Simulation summary

In experiments on Sm4GaSbS9 (Aea2), the band gap is 2.23 eV (orthorhombic). According to HSE06, Sm₄GaSbS₉ (Aea2, orthorhombic) (remark: 4f levels left out) has a calculated band gap of 3.1 eV.

When LuSi (Cmcm) is measured, a = 4.15, c = 3.75 Å (on the paper's own axes). At the PBE level, LuSi (Cmcm, orthorhombic) shows a lattice constant a of 4.155 Å, a lattice constant b of 10.286 Å and a lattice constant c of 3.761 Å.

According to MS2, C14 ScMn2 (P63/mmc) has a formation energy of -0.1 eV/atom.

At the rev-vdW-DF2 level, LiSrAlF₆ (P3̄1c, trigonal) shows a formation energy of -3.7 eV/atom.

At the revTPSS level, CaB3O3(OH)5·4H2O (P21/c) shows an elastic constant C33 of 46.9 GPa, an elastic constant C44 of 17.1 GPa and an elastic constant C66 of 14.8 GPa.

As measured, CuI (F-43m) has an electronic permittivity of 5.5 (optical dielectric constant). According to r²SCAN+rVV10, gamma-CuI has an electronic permittivity of 5.77.

At the HSE06 level, zinc-blende BeTe shows a volume of 22 Å³/atom.

As measured, CsH (Fm-3m) has a band gap of 4.4 eV (at zero pressure). According to r²SCAN0, rock-salt CsH (Fm3̄m, cubic) has a calculated least direct gap of 4.13 eV.

According to PBEsol, chernovite (YAsO₄) has a formation energy of -2.5 eV/atom.

As measured, FeWO4 (P2/c) has a = 4.742, b = 5.722, c = 4.971 Å (synchrotron powder XRD, on the paper's own axes). At the PBE+D3 level, ferberite (FeWO4) (P2/c) (remark: D3 may have made this false) shows a lattice constant a of 4.706 Å, a lattice constant b of 5.722 Å, a lattice constant c of 4.971 Å and a cell angle β of 89.26 degrees.

According to PBE, layered LiVO2 (R-3m) has a spin moment of V of 1.23 μB.

Measurements on NiSO4·H2O (C2/c) find a bulk modulus of 60 GPa (monoclinic kieserite type (alpha), high-pressure crystallography). At the r2SCAN level, NiSO4·H2O (C2/c) shows a bulk modulus of 71 GPa.

In experiments on Cr5B3 (I4/mcm), a = 5.48 Å (D8_l (Cr5B3 type)). At the vdW-DF3-opt2 level, Cr5B3 (I4/mcm) shows a lattice constant a of 5.409 Å and a lattice constant c of 9.895 Å.

In the lab, Ca3Al2Si3O12 (Ia-3d) shows a shear modulus of 104 GPa (garnet, 298 K), a Poisson's ratio of 0.237 (grossular garnet, 300 K, isotropic average from elastic moduli), a C11 of 321.7 GPa (grossular, garnet, single crystal, 298 K, 99 mol% grossular) and a C12 of 91.2 GPa (grossular, garnet, single crystal, 298 K, 99 mol% grossular). At the HSEsol level, grossular (Ca₃Al₂Si₃O₁₂) shows an isotropic shear modulus of 111 GPa, an isotropic Young's modulus of 275 GPa, an isotropic Poisson's ratio of 0.239, an elastic constant C11 of 334 GPa, an elastic constant C12 of 96.4 GPa and an elastic constant C13 of 96.4 GPa.

Measurements on In2O3 (Ia-3) find a = 10.118 Å (bcc cubic). According to revPBE, cubic In₂O₃ has a lattice constant a of 10.355 Å.

At the revPBE+D3 level, mullite-type BiMn₂O₅ (remark: D3 may have made this false; of the electrons alone, at long wavelengths) shows a refractive index of 3.12 and a birefringence of 0.189.

At the PBE+D3 level, SmPO4 (P21/c) (remark: of the electrons alone, at long wavelengths) shows a refractive index of 1.88 and a birefringence of 0.0757.

According to HSE06, RbFeMo₂O₈ (P3̄m1, trigonal) has a formation energy of -2.0 eV/atom.

Measurements on HfCoSb (F-43m) find a = 6.038 Å. At the rVV10 level, half-Heusler HfCoSb shows a lattice constant a of 6.110 Å.

In the lab, NbO2 (I41/a) shows a static permittivity of 17.5 (low-temperature tetragonal, along c, 298 K, IR reflectance oscillator fit). According to B3LYP, α-NbO2 (I41/a) has a static dielectric constant of 24.

Experiment gives AlP (F-43m) a bulk modulus of 95 GPa. At the LAK level, zinc-blende AlP (F4̄3m, cubic) shows a bulk modulus of 90 GPa.

At the BLYP level, sylvanite (AgAuTe₄) (remark: the same as without the splitting, since it is a metal in BLYP) shows a highest phonon at Γ with LO-TO splitting of 150 cm⁻¹.

Measurements on CuCl (F-43m) find a C44 of 15.35 GPa (sphalerite). According to vdW-DF3-opt2, zinc-blende CuCl (F-43m) has an elastic constant C33 of 62.4 GPa, an elastic constant C44 of 11.0 GPa and an elastic constant C66 of 11.0 GPa.

As measured, Al (Fm-3m) has a shear modulus of 27 GPa (99.5% pure), a Young's modulus of 71 GPa (in tension), a Poisson's ratio of 0.35 (polycrystal, 295 K), a C11 of 108.2 GPa (fcc, single crystal, 298 K) and a C12 of 60.7 GPa (fcc, 298 K). At the revPBE+D3 level, Al (Fm3̄m, cubic) shows an isotropic shear modulus of 45.1 GPa, an isotropic Young's modulus of 117 GPa, an isotropic Poisson's ratio of 0.294, an elastic constant C11 of 146 GPa, an elastic constant C12 of 69.1 GPa and an elastic constant C13 of 69.1 GPa.